First-principles data

Task: estimate the r2SCAN+rVV10 result for RbInI₂ [No. 62].
Answer: mean atomic volume 43.6 Å³/atom

Task: estimate the DFT (LDA) result for Ba₂Y₂Sc₂HfRu₂As₂O₈ [No. 139].
Answer: net magnetization 0.00 μB per atom

Q: What does DFT-r2SCAN give for the (001) face of Sc₂RuAl [No. 123]?
A: The surface energy per unit area is 1.47 J m⁻².

Task: estimate the r2SCAN+rVV10 result for RbNbS₂ [No. 187].
Answer: K0 79 GPa

Task: estimate the r2SCAN+rVV10 result for the (211) face of (SF₃)(BF₄) [No. 23].
Answer: surface energy per unit area 0.06 J m⁻²

Task: estimate the phonons at Γ and the response to a field (r2SCAN+rVV10) result for PbSn₂GeTe₄ [No. 6].
Answer: DC dielectric constant specified in the AMSET settings 39.5 and polar phonon effective energy ħω_eff 13 meV

Task: estimate the r2SCAN+rVV10 result for DyBiSbAsSe₆ [No. 11] (remark: 4f levels left out).
Answer: theoretical E_gap 0.18 eV

Q: What does DFT-r2SCAN give for Cu3Rh4O8 [R-3m]?
A: The D_calc is 6.48 g cm⁻³, the energy relative to the most stable decomposition products is 56 meV atom⁻¹, the cohesive energy Ec is 4.52 eV atom⁻¹ and the N(EF) is 0.11 per eV per atom.

Task: estimate the r2SCAN+rVV10 result for Ga3Al6Sb5As4 [C2].
Answer: shear modulus G 38 GPa and Young's modulus 95 GPa

Task: estimate the DFT-r2SCAN result for Sc₃ZnC [No. 221].
Answer: shear modulus G 74 GPa and Young's modulus 178 GPa

Experimentally, HfO2 (P21/c) has a volume of 11.53 Å³/atom (diffraction).
Q: What does DFT-r2SCAN give for HfO₂ [No. 12]?
A: The mean atomic volume is 14.5 Å³/atom.

Task: estimate the r2SCAN+rVV10 result for InSbS [No. 12].
Answer: ΔEf -0.43 eV atom⁻¹

Q: What does r2SCAN+U give for ordered K₀.₅Li₀.₅VSi₂O₆ [No. 12]?
A: The net magnetization is 0.00 μB per atom.

Task: estimate the HSE06 with spin-orbit coupling where it matters, at 300 K result for HfMo₂O₈ [No. 164].
Answer: m*_DOS,h (HSE06) 13.10 m_0

Q: What does DFT-r2SCAN give for the (102) surface of AgMg2GaS4 [I-42m]?
A: The ionization potential is 5.87 eV.

Q: What does r2SCAN+rVV10 give for Ta₂As [No. 58]?
A: The D_calc is 14.36 g cm⁻³, the energy relative to the most stable decomposition products is 3 meV atom⁻¹, the cohesive energy Ec is 7.08 eV atom⁻¹ and the N(EF) is 0.41 per eV per atom.

Q: What does phonons alone in r2SCAN, at 300 K give for ordered ScGe₀.₅Si₀.₅ [No. 38] (spin-orbit: if heavy)?
A: The resistivity due to phonon scattering at 300 K, calculated with the r2SCAN functional and any correction for spin-orbit interaction is 19.23 μΩ·cm and the electron MFP at 300 K (r²SCAN, incl. SOC correction if any) is 9.1 nm.

Task: estimate the DFT-r2SCAN result for the (201) face of α-VIr.
Answer: E_vac − EF 4.62 eV

Q: What does r2SCAN+DMFT at 600 K with no U on the anions, paramagnetic, from the conductivity under 0.5 eV give for SrNd3Ti4O12 [Pm] (double counting: following, bands: r2scan, kelvin: 600, wavelength: 5000)?
A: The plasma energy from the DMFT conductivity integrated up to 0.5 eV is 2.46 eV.

Task: estimate the r2SCAN+rVV10 result for Mg₃Si₂Te₆ [No. 148].
Answer: ΔEf -0.62 eV atom⁻¹

Q: What does r2SCAN with the gap of HSE06, with independent particles give for Ge₃Ir₂Te₃ [No. 148]?
A: The extinction coefficient k of the film at 365 nm is 2.62 and the film refractive index at 365 nm is 4.62.

Task: estimate the DFT-r2SCAN result for Ba₂ZnN₂ [No. 139].
Answer: lattice thermal conductivity along the most conductive direction at 300 K (BTE, r2SCAN) 3.27 W/(m·K)

Q: What does Ziman's formula (on r2SCAN's electron-phonon coupling, with PBEsol's spin-orbit correction) give for Li3Pt4Ge [I4/mmm] (spin-orbit: if heavy)?
A: The phonon-limited TCR at 300 K (r2SCAN, including any SOC correction) is 0.368 % per K.

Q: What does Meep, on r2SCAN give for Ca6Pb2ON [Fm-3m] (gap: HSE06, wavelength: 365, period: 100, width: 30, height: 150)?
A: The extinction ratio of the wire grid at 365 nm is 22.7 dB and the TM transmittance of the wire-grid polarizer at 365 nm is 69 %.

Task: estimate the r2SCAN with independent particles and HSE06's gap, where absorption reaches 1 per μm result for GaO [No. 61].
Answer: E(α = 1 μm⁻¹) 3.13 eV

Q: What does r2SCAN+rVV10 give for TlNbO₂Br₂ [No. 38]?
A: The theoretical E_gap is 2.36 eV.

Q: What does phonons at Γ and the response to a field (r2SCAN+rVV10) give for ZrI2 [R-3m] (temperature: 600, bands: hse06, carriers: electrons, doping: 19)?
A: The DC dielectric constant specified in the AMSET settings is 11.4 and the polar phonon effective energy ħω_eff is 28 meV.

Q: What does r2SCAN+rVV10 give for P₄S₆ [No. 216]?
A: The K0 is 10 GPa.

Q: What does DFT-r2SCAN give for the (110) face of WOI₄ [No. 87]?
A: The surface energy per unit area is 0.05 J m⁻².

Q: What does DFT-r2SCAN give for BiAlTeO₆ [No. 188]?
A: The D_calc is 6.78 g cm⁻³ and the cohesive energy Ec is 4.62 eV atom⁻¹.

Task: estimate the DFT-r2SCAN result for Cu₅CdSn₂Te₄Se₄ [No. 111].
Answer: net magnetization 0.00 μB per atom

Task: estimate the DFT-r2SCAN result for Ba₁₆ScGa₇Nb₈O₄₈ [No. 225].
Answer: K0 168 GPa